r2SCAN run on sphalerite-type cadmium(II) selenide finished: shear modulus (Hill average) = 15.08 GPa, Young's modulus (Hill average) = 41.26 GPa, elastic constant C11 = 63.12 GPa, elastic constant C12 = 46.45 GPa, elastic constant C44 = 22.42 GPa; vs lab value: CdSe (F-43m): Young's modulus 53 GPa (film, on GaSb (211)B substrate, nanoindentation); CdSe (P63mc): shear modulus 15.3 GPa
r2SCAN run on calcium difluoride (CaF2) [#225] finished: mean electron mass = 0.56 m_e
r2SCAN run on ordered PbZr0.5Ti0.5O3 [#123] finished: energy of formation = -2.63 eV/atom
PBEsol run on D022 VPd3 finished: net moment = 0.08 μB/atom
EAM (force field) run on Fe7Co [#12], uniaxial [001] strain of +1.5% finished: volume = 11.7 Å³/atom
PBE run on AuIn4 [#68], -1.5% equibiaxial strain in (001) finished: longest distance from Au to its first shell of neighbours = 2.896 Å, strain normal to the (001) plane = 1.263 %
PBE run on YIn2GaO6 [R3] finished: volume = 12.8 Å³/atom
PBEsol run on Ba2HfO4 [#139], uniaxial [001] strain of -1% finished: volume = 16.4 Å³/atom
PBE run on Cu2AuIn [F-43m], at 12 GPa finished: density of states within about 0.2 eV of the Fermi level = 0.249 states/eV per atom, mean Fermi velocity = 13.19 10⁵ m/s
r2SCAN run on CuPt-type In0.5Ga0.5P finished: calculated smallest direct gap = 1.125 eV; vs lab value: band gap 1.85 eV (CuPt-ordered, 298 K, ordered alloy, smallest gap observed)
SevenNet-0 (machine-learned potential) run on AgCuSn2 [P-3m1] finished: bulk modulus = 74 GPa
PBE run on La4Y2O9 [C2/m], +3% biaxial strain in the (001) plane, other dimensions held (remark: doubtful) finished: mean electron mass = 1.37 m_e
r2SCAN+D3(BJ) run on Sb2SSeI2, freestanding sheet, -3% equibiaxial in-plane strain finished: electron affinity = 4.27 eV
PBEsol run on NiAg3 [#123] finished: mean Fermi velocity = 5.421 10⁵ m/s
rSCAN run on LaNiInGa [#65] (remark: doubtful: it includes the strain energy of another functional's geometry) finished: energy of formation = -0.58 eV/atom
LDA run on Ge2SbGaTe5 [#156] finished: density of states within about 0.2 eV of the Fermi level = 0.286 states/eV per atom
PBEsol run on TiPb2O6 [C222] finished: lowest optical phonon at the zone centre (negative if imaginary) = -68.12 cm⁻¹
PBEsol run on ordered NbAs0.5P0.5 [#187] finished: volume = 16.3 Å³/atom
LDA run on TaNbO5 [#6], -1% equibiaxial strain in (010) (remark: doubtful) finished: hole mass (harmonic mean over directions) = 2.052 m_e
rigid-ion Morse (force field) run on zirconium orthogermanate (ZrGeO4) [#123] finished: volume = 10.1 Å³/atom; vs lab value: ZrGeO4 (I41/a): volume 10.41 Å³/atom (diffraction)
LAK run on BaSrNbZrO6 [Pmmm], on the lattice of BaSrNbTiO6 finished: density of states within about 0.2 eV of the Fermi level = 0.231 states/eV per atom
PBE run on PtAlPb [Imma] finished: volume = 20.2 Å³/atom
PBE run on TiPt2CoSi4 [#6], uniaxial [010] strain of -0.75% finished: density of states within about 0.2 eV of the Fermi level = 0.409 states/eV per atom, energy relative to the unstrained cell = 0.418 meV/atom, uniaxial stress, positive in tension = -0.889 GPa
HSE06@PBE run on Li2NbAsO6 [#146], uniaxial [0001] strain of +1.5% finished: calculated band gap = 4.78 eV
AM05 run on Ge7C [#215], +1.5% equibiaxial strain in (001) finished: calculated band gap = 0.00 eV
CHGNet 0.3.0 (machine-learned potential) run on GeSi3 [P3m1], +2.4% biaxial strain in the (0001) plane finished: volume = 21.8 Å³/atom
vdW-DF-C09 run on CoNbSe4 [P-6m2], -1% biaxial strain in the (0001) plane finished: volume = 19.2 Å³/atom
PET-OMAD-S (machine-learned potential) run on Mg3La3TlGa2 [#174] finished: energy of formation = -0.45 eV/atom
PBE+D3(BJ) run on diantimony triselenide (Sb2Se3) [#62], +2% equibiaxial strain in (100) finished: longest distance from Sb to its first shell of neighbours = 3.183 Å, strain normal to the (100) plane = -1.665 %
PET-OMat-S (machine-learned potential) run on W3AlC2 [#194] finished: energy of formation = 0.07 eV/atom
r2SCAN run on ordered Mo0.5W0.5O3 [#99], +1.5% equibiaxial strain in (001) (remark: doubtful) finished: energy relative to the unstrained cell = 8.388 meV/atom
r2SCAN run on TiVO3 [#148] (remark: not the ground state) finished: calculated band gap = 0.00 eV